Calculated properties

Crystal & Symmetry & System & experiment & Functional & Remark & Result \\
\hline
Mg1 O4 Sr1 & C2 & - & - & DFT-PBEsol & - & wavenumber of the lowest-lying optical phonon at the Brillouin zone centre (negative if imaginary) 149.4 1/cm; average high-frequency dielectric constant 3.448; isotropically averaged refractive index n(λ → ∞) 1.857 \\
UMn2 & Cmcm & - & UMn2 (Fd-3m): volume = 15.36 Å³/atom (diffraction) & DFT-r2SCAN & - & mean atomic volume 13.9 Å³/atom \\
Cd1 Hg2 S5 Zn2 & R3m & at 8 GPa & - & DFT-PBEsol & - & hole eff. mass (directional harmonic avg.) 0.211 mₑ \\
As1 K1 Sr1 & P4/nmm & - & - & DFT (LDA) & - & E_f -0.79 eV per atom \\
Fe3 Mo2 Ni4 & C2/m & - & - & DFT-r2SCAN & doubtful & N(E) within ~0.2 eV of E_F 0.610 states/eV per atom; near-E_F spin polarization -38.28 %; highest spin magnetic moment among all atomic sites 2.634 μB \\
Ga3 Se4 Te2 Tl3 & Cm & - & - & PET-MAD-S 1.6+D3(BJ) (machine-learned potential) & - & shear modulus (VRH average) 13.95 GPa; E_VRH 35.64 GPa; Poisson's ratio (Hill) 0.277 \\
HfPd6Al & Amm2 & - & - & MACE-MPA-0 (machine-learned potential) & - & mean atomic volume 15.7 Å³/atom \\
orthorhombic tridymite (SiO2) & C222_1 & +0.8% equibiaxial strain in (010) & unstrained SiO2 (C2221): volume = 15.08 Å³/atom (diffraction) & DFT-HSE06 & - & mean atomic volume 15.8 Å³/atom \\
Bi4 S1 Se4 Te1 & C2/m & - & - & r²SCAN+rVV10 & - & average electron effective mass 0.16 mₑ \\
FeZn3O4 & Amm2 & spins 120° spiral & - & DFT (LDA) & - & N(E) within ~0.4 eV of E_F 0.408 states/eV per atom; highest spin magnetic moment among all atomic sites 3.440 μB; energy relative to the FM-initialized state 26.01 meV per Fe atom \\
Heusler MnCo2Si & - & -2.4% equibiaxial strain in (001) & unstrained MnCo2Si (full-Heusler, Fm-3m): band gap = 0 eV (metallic, no gap) & DFT-HSE06 & - & calculated band gap 0.00 eV \\
nitronium nitrate (N2O5) & - & at 2 GPa & - & r²SCAN+D3(BJ) & doubtful & hole eff. mass (directional harmonic avg.) 2.887 mₑ \\
Cd6 S1 Se1 Te8 Zn4 & P1 & -1% equibiaxial strain in (001) & - & sX-LDA & - & calculated direct gap E_g,dir 1.320 eV \\
O6 Sn1 Sr2 Zr1 & C2/m & - & - & DFT-r2SCAN & - & B_0 163 GPa \\
Al2 Pt1 Ti1 & P2_1/m & - & - & DFT-r2SCAN & - & E_f -0.74 eV per atom \\
Ag1 Cl2 F4 Fr1 Sn1 & C2 & +1.6% equibiaxial strain in (001) & - & DFT-HSE06 & - & unit-cell parameter a 6.768 Å; b lattice parameter 10.92 Å; c lattice constant 6.690 Å; mass density 4.066 g/cc; ⟨d_NN⟩ 2.276 Å; smallest first-neighbour distance of chlorine 2.447 Å \\